First-principles data

Formula, Symmetry, Case, Theory, Volume [Å³ per atom], observed
Ca2 N1 Zn1, Cmcm, -, DFT-r2SCAN, 20.3, -
Ge5 La2, Cmmm, -, r²SCAN+rVV10, 23.4, -
Co16 Ge1 Ru47, Cm, -, DFT-r2SCAN, 12.8, -
Hf1 Mo1 Ni6, Pmm2, -, DFT-r2SCAN, 12.1, -
Hf3 Si1, P42/n, -, DFT-r2SCAN, 19.8, -
Mo2Ga2C, P-3m1, -, DFT-r2SCAN, 14.2, -
Mo9O26, P2/c, -, DFT-r2SCAN, 14.3, volume 13.86 Å³/atom (diffraction)
TaON, C2/m, -, r²SCANh, 13.4, volume 13.51 Å³/atom (diffraction)
ordered Ba1.5Sr0.5ZnWO6, R3m, -, r²SCAN+rVV10, 13.1, -
Al2 Ge1 O5, Pnnm, -, DFT-HSE06, 11.3, -
Re3Co, P63/mmc, -, DFT-r2SCAN, 13.5, -
Mo8 O32 W1 Zr7, I-42m, -, r²SCAN+U, 10.5, -
Si3 Tc5, I4/mcm, -, DFT-r2SCAN, 13.3, -
hexagonal FeGe, -, -, DFT-r2SCAN, 14.7, FeGe (P213): volume 12.89 Å³/atom (diffraction)
Hf1 Sn1 Te4, Cmc21, -, vdW-DF3-opt2, 31.1, -
Ca1 Pb3 Te4, Cmmm, -, DFT-r2SCAN, 34.5, -
N1 Ta1, P-62m, -, DFT-PBEsol, 11.2, volume 11.34 Å³/atom (diffraction)
Ba1 Mg1 O6 Sr1 Te1, F-43m, -, DFT-r2SCAN, 12.9, -
Ag2 Se2 Sn1 Te2 Zn1, C2, -, r²SCAN+rVV10, 28.6, -
Nb6 Pd7, R-3m, treated as non-magnetic, DFT-r2SCAN, 16.4, -
PbMg3Cd8Zn4Te16, I-4, -, HSEsol, 32.9, -
C5H9ON, P21/c, -, r²SCAN+rVV10, 7.6, -
Cd1 Cu2 S2 Sn1 Te2, C2, -, r²SCAN+rVV10, 25.0, -
Fe5 Pd7, P4/mmm, -, DFT-r2SCAN, 13.9, -
C2 Nb2 Ti1, R-3m, -, r²SCAN+rVV10, 12.5, -
Al3 Sb3 Zr10, P-62m, -, DFT-PBEsol, 21.1, -
Ag5Al4, P-1, -, DFT-r2SCAN, 16.4, -
Ge2 Mn13, C2/m, -, DFT-r2SCAN, 14.2, -
Cd1 Cu1 F4, I4/mcm, -, r²SCAN+U+rVV10, 12.0, "volume 12.21 Å³/atom (293 K, diffraction)"
Ba3 Co1 O9 Sb2, P63/mmc, -, r²SCAN+U, 14.4, volume 14.29 Å³/atom (diffraction)
C2 Mo5, C2/c, -, DFT-PBEsol, 12.7, -
Ag16 Al8 Ga7 Lu1 S32, I-4, -, r²SCANh, 21.6, -